Calculated properties

- InScF6 [No. 148]: r2SCAN, of the electrons alone, at long wavelengths index of refraction 1.468, birefringence δ 0.009
- PbAg2GeS4 [No. 40]: DFT-HSE06 magnetic moment per atom 0.00 Bohr magnetons per atom
- PtMn3Ti2C [No. 123]: DFT-r2SCAN magnetic moment per atom 0.86 Bohr magnetons per atom
- HgPd5Se [No. 123]: DFT-PBEsol maximum-to-minimum directional resistivity ratio 1.28, intrinsic (phonon-limited) resistivity along the easy transport direction at 300 K 18.47 μΩ cm, ρ(300 K) for 8 nm × 8 nm wire 47.6 μΩ cm, Drude transport lifetime τ_tr at T = 300 K 25.3 fs, plasma frequency (PBEsol) 2.99 eV, ρ_ph(77 K) from Ziman's resistivity formula 4.05 μΩ cm
- Ti5La5NaO18 [No. 146]: r2SCAN, of the electrons alone, at long wavelengths index of refraction 2.355, birefringence δ 0.119
- LaLi2SiN3 [No. 12]: DFT-r2SCAN ε_∞ 4.97, lowest Γ-point optical vibrational wavenumber -106 1/cm, highest zone-centre vibrational frequency including the LO shift 958 1/cm
- InNa4Br5 [No. 139]: evGW0 from PBE lowest direct quasiparticle bandgap at the evGW₀ level 2.60 eV
- Cd2CeO2F4 [No. 164]: PBE0 PBE0 band gap 4.69 eV
- MoHfSb4 [No. 8]: r2SCAN+rVV10 magnetic moment per atom 0.00 Bohr magnetons per atom
- SnBrCl [No. 62]: r2SCAN+rVV10, averaged at 300 K average hole effective mass 1.397 m_0
- cadmium thiocyanate [No. 12]: DFT-r2SCAN ε_∞ 3.43
- Ga3In4Se3 [No. 147], non-spin-polarized: r2SCAN+rVV10 crystallographic density D_x 5.92 g/cm³, atomization energy per atom 3.15 eV/atom, total density of states (TDOS) at E_F 0.138 per eV per atom
- TiPN3 [C2/c], temperature: 300, grain: 20: Boltzmann equation in r2SCAN isotropic average of the lattice thermal conductivity tensor at 300 K (Boltzmann transport, r2SCAN meta-GGA) 19.37 W/m-K, r2SCAN lattice thermal conductivity at 300 K for a grain size of 20 nm 5.3 W/m-K
- Sn3BaTe2S2 [No. 6]: DFT-r2SCAN enthalpy of formation -0.84 eV/atom
- SnNa6Sb [No. 164]: DFT-r2SCAN crystallographic density D_x 2.61 g/cm³, energy relative to competing phases 34 meV per atom, atomization energy per atom 1.90 eV/atom, total density of states (TDOS) at E_F 0.45 per eV per atom
- Ti2O3F [No. 58]: r2SCAN+rVV10 magnetic moment per atom 0.00 Bohr magnetons per atom
- Li2CdGe3 [I-42d]: DFT-r2SCAN width of the spectral range with hyperbolic behavior 0.00 eV, chroma C* 4, L* 73, a* 2, colour coordinate b* -4, α_sol (flat surface) 52 %
- rubidium dibromoiodide [No. 62]: r2SCAN+rVV10 crystallographic density D_x 4.28 g/cm³, energy relative to competing phases -37 meV per atom, atomization energy per atom 2.40 eV/atom [experimental value: density 3.84 g/cm³ (orthorhombic)]
- Li3BN2 [P42/mnm]: DFT-HSE06 computed minimum direct energy gap 5.25 eV, crystallographic density D_x 1.79 g/cm³, energy relative to competing phases -169 meV per atom [experimental value: Li3BN2 (α, tetragonal, P42212): density 1.75 g/cm³ (experimental density)]
- BeKBO3 [No. 4]: r2SCAN, of the electrons alone, at long wavelengths birefringence δ 0.062, index of refraction 1.584
- InCdPdLi [No. 216]: DFT-r2SCAN computed electronic band gap 0.00 eV
- Al7Hf6 [No. 166]: DFT-PBEsol fully quasi-harmonic average linear thermal expansivity at 300 K using the PBEsol functional 9.1 ppm/K, PBEsol percentage of the other modes' thermal expansion cancelled at 300 K by phonons that stiffen on expansion 0.0 %
- Hg2Sb3I [No. 15]: r2SCAN+rVV10 magnetic moment per atom 0.00 Bohr magnetons per atom
- NbO2I [No. 99]: r2SCAN+rVV10 enthalpy of formation -2.01 eV/atom
- NbCuK2S4 [No. 70]: DFT-HSE06 computed minimum direct energy gap 3.21 eV
- In2Mg3N [No. 166]: DFT-r2SCAN enthalpy of formation -0.41 eV/atom
- copper(I) bromide-IV: DFT-HSE06 computed minimum direct energy gap 2.49 eV [experimental value: CuBr (cubic (Td), F-43m): band gap 3.08 eV (single crystal, direct)]
- HfYbO3 [No. 62]: DFT-r2SCAN volume 12.7 Å^3/atom
- Ta2PbTe4 [No. 166]: r2SCAN+rVV10 width of the spectral range with hyperbolic behavior 0.20 eV, chroma C* 5, L* 68, a* -5, colour coordinate b* -1, lowest principal plasma energy 1.96 eV
- TaO4Cl [No. 7]: r2SCAN+rVV10 min. optical phonon freq. 68 1/cm, highest zone-centre vibrational frequency including the LO shift 989 1/cm, total bandwidth of hyperbolic dispersion 584 1/cm, lowest polar transverse optical phonon frequency ω_TO 68 1/cm
- Rh3Ca2Na2H12 [No. 69]: DFT-r2SCAN computed electronic band gap 0.00 eV
- NiCuSb2 [P-3m1]: DFT-r2SCAN volume 18.3 Å^3/atom [experimental value: volume 18.26 Å³/atom (diffraction)]